Calculated properties

GdPt$_{5}$Al$_{2}$ intermetallic (space group I4/mmm) was studied in PET-OMat-S (machine-learned potential), where its softest optical mode frequency at q = 0 (negative if unstable) equals 71.49 cm^-1.

K$_{2}$AgSbO$_{4}$ (space group I$\bar{4}$) (biaxially strained by +2% in the (001) plane) was studied in HSE06 hybrid DFT, where its computed E$_{g}$ equals 2.54 eV.

Within PET-MAD-S 1.6 (machine-learned potential), Cd$_{4}$HgSeTe$_{4}$ (space group I$\bar{4}$) (uniaxial strain ε = -2.4% along [110]) (remark: without LO-TO splitting) is found to have an ω$_{max}$(Γ) of 168 cm^-1.

2H-WTe2 (space group P63/mmc) (+0.8% biaxial strain in the (0001) plane) was studied in r²SCAN+rVV10, where its strain along the (0001) plane normal equals -0.399 %.

BeCd$_{3}$Te$_{3}$S (space group Cm) was studied in r2SCAN meta-GGA (remark: doubtful: a label or description may not fit the structure that was computed), where its mean distance between the Be site and its first-shell neighbors equals 2.095 Å.

Measurements on unstrained CoSi (P213) find a highest zone-centre phonon of 420 cm⁻¹ (single crystal, infrared reflectivity). Within HSE06 hybrid DFT, cobalt monosilicide (space group Pnma) (biaxially strained by +2.4% in the (001) plane) (remark: without LO-TO splitting) is found to have an ω$_{max}$(Γ) of 408 cm^-1.

Within DFT-LDA, Mg$_{3}$Ga$_{3}$Si$_{2}$TaO$_{14}$ (space group P321) is found to have a conduction-band effective mass of 0.50 m_e.

As measured, Ga2Se3 (F-43m) has a Young's modulus of 60.5 GPa (Berkovich nanoindentation). monoclinic digallium triselenide was studied in DFT (PBEsol), where its G$_{Hill}$ equals 21.76 GPa, its VRH-averaged elastic modulus E equals 53.40 GPa, its ν$_{VRH}$ equals 0.227, its polycrystalline P-wave velocity equals 3.473 km s⁻¹ and its transverse elastic wave velocity in the polycrystal equals 2.064 km s⁻¹.

the rubidium lanthanum scandium sulfide Rb$_{2}$LaScS$_{4}$ (space group P2/m) was studied in r²SCAN+D3(BJ)-ATM, where its computed lowest direct bandgap equals 2.366 eV.

B1 magnesium sulphide was studied in DFT-LDA, where its computed lowest direct bandgap equals 3.826 eV.

Y2Al2Se (space group R-3m) was studied in DFT (PBEsol), where its K$_{0}$ equals 74 GPa.

Within DD-r²SCANH, Cs4Li4Te3Se (space group I4mm) is found to have a computed E$_{g}$ of 3.94 eV.